crystal & space group & system & functional & remark & result & experiment \\
\hline
tetragonal Cd$_{2}$MgWO$_{6}$ (cadmium magnesium tungsten oxide) & I4/m, tetragonal & using the Sr$_{2}$MgWO$_{6}$ cell parameters & r2SCAN meta-GGA & doubtful & m$_{h}$* (harmonic average over directions) 2.566 m_0 & - \\
cubic MnFe$_{2}$Si (manganese iron silicide) & Fm-3m, cubic & uniaxial strain ∥ [111]: -2% & DFT (PBE) & - & magnetic moment per atom 0.7 μB per atom & unstrained MnFe2Si (Fm-3m): saturation moment per atom 0.55 μB (polycrystal, 3 K, vibrating sample magnetometry) \\